## Y₂GeCl₂ (R3̄m)
vdW-DF3-opt2 results
average volume per atom: 25.8 A^3/atom

## Ru₃WNbV (P4mm), +0.8% isotropic strain within the (001) plane
PBEsol results
average volume per atom: 14.5 A^3/atom

## Ca2Au4GaGe3 (P-4m2), at 4 GPa
AM05 results
average volume per atom: 19.4 A^3/atom

## Zr2Sn3Se10 (C2/m), +0.8% uniaxial strain along [010]
rev-vdW-DF2 results
average volume per atom: 26.2 A^3/atom

## In₉Ag₃SrBa₂ (Fmm2)
PET-MAD-S 1.6 (machine-learned potential) results
average volume per atom: 27.8 A^3/atom

## gamma-nickel orthosilicate, -1% [111] uniaxial strain
PBEsol results
average volume per atom: 9.2 A^3/atom
expt.: unstrained Ni2SiO4 (Fd-3m): volume = 9.30 Å³/atom (293 K, diffraction)

## SnIr (P2₁/c)
r2SCAN results
average volume per atom: 17.8 A^3/atom
expt.: SnIr (P63/mmc): volume = 19.05 Å³/atom (diffraction)

## AuSrP (I4̄m2)
HSE06 results
average volume per atom: 23.4 A^3/atom

## TaV2 (Cmmm), -0.8% uniaxial strain along [100]
r2SCAN results
average volume per atom: 15.0 A^3/atom
expt.: unstrained TaV2 (Fd-3m): volume = 15.29 Å³/atom (diffraction)

## NiCr₅Nb₆ (Immm), -3.6% [001] uniaxial strain
HSE06 results
average volume per atom: 14.4 A^3/atom

## SbGaO₂Se (P4mm), +0.75% isotropic strain within the (001) plane
r2SCAN results
average volume per atom: 16.7 A^3/atom

## Mn₄PdCo₂ (I4mm)
PBEsol results
remark: not the ground state; doubtful
average volume per atom: 11.0 A^3/atom

## Ge₂H₄O₂SSe (Pc)
r2SCAN+D3(BJ) results
average volume per atom: 14.4 A^3/atom

## ordered ZrS₀.₂Se₁.₈ (P3m1), at 4.5 GPa
GFN1-xTB (tight binding) results
remark: doubtful: it relaxed to a cell whose proportions differ from the given one's by over 8%
average volume per atom: 22.2 A^3/atom

## ordered Cs₀.₅K₀.₅InF₃ (R3), +0.8% isotropic strain within the (101̄0) plane
CHGNet 0.3.0+D3(BJ) (machine-learned potential) results
average volume per atom: 20.0 A^3/atom

## HfFeZn4 (F-43m)
mBEEF results
average volume per atom: 13.7 A^3/atom

## Pt₂SnSe₆ (C2/m), -0.5% [010] uniaxial strain
PET-MAD-S 1.6+D3(BJ) (machine-learned potential) results
average volume per atom: 23.3 A^3/atom

## ordered W₀.₅Mo₀.₅AsBr (P3m1), -2% isotropic strain within the (0001) plane
rev-vdW-DF2 results
average volume per atom: 19.8 A^3/atom

## Mg2La2Sb2As (I4/mmm)
r2SCAN+D3(BJ)-ATM results
average volume per atom: 28.5 A^3/atom

## VS₂H (R3m)
HSE06+D3 results
average volume per atom: 13.1 A^3/atom

## Pt₃NiSi₈ (Pm3̄m), +2.4% isotropic strain within the (110) plane
PBEsol results
average volume per atom: 15.6 A^3/atom

## Ti₂HfBa₃O₉ (Amm2), -1.5% isotropic strain within the (010) plane
r2SCAN results
average volume per atom: 13.3 A^3/atom

## MgCdHg2Te4 (R3m)
PBEsol results
average volume per atom: 34.2 A^3/atom

## Nb4W2RhCu (R-3m)
r2SCAN results
average volume per atom: 16.3 A^3/atom

## NiCo₂Ru (Cm)
MACE-MPA-0 (machine-learned potential) results
average volume per atom: 11.8 A^3/atom

## ordered In₀.₇₅Ga₀.₂₅As (I4/mmm), at 1 GPa
r2SCAN results
average volume per atom: 21.8 A^3/atom

## AlKSe₂ (I4/mcm), -2.4% isotropic strain within the (001) plane
MACE-MPA-0 (machine-learned potential) results
average volume per atom: 26.0 A^3/atom

## InHg₂CuS₄ (Cm), -3.6% isotropic strain within the (100) plane
PET-OMat-S+D3(BJ) (machine-learned potential) results
average volume per atom: 22.3 A^3/atom

## SnCaS₂ (Fd3̄m)
PET-OMat-S+D3(BJ) (machine-learned potential) results
average volume per atom: 23.7 A^3/atom

## Pb2P2O5 (Immm)
PBEsol results
average volume per atom: 19.7 A^3/atom

## Cs3RbIr2Cl2Br10 (Pmm2)
SevenNet-l3i5 (machine-learned potential) results
average volume per atom: 35.5 A^3/atom

## ordered SnZnSe₀.₅Te₁.₅ (Cmmm)
PET-OMAD-S (machine-learned potential) results
average volume per atom: 25.6 A^3/atom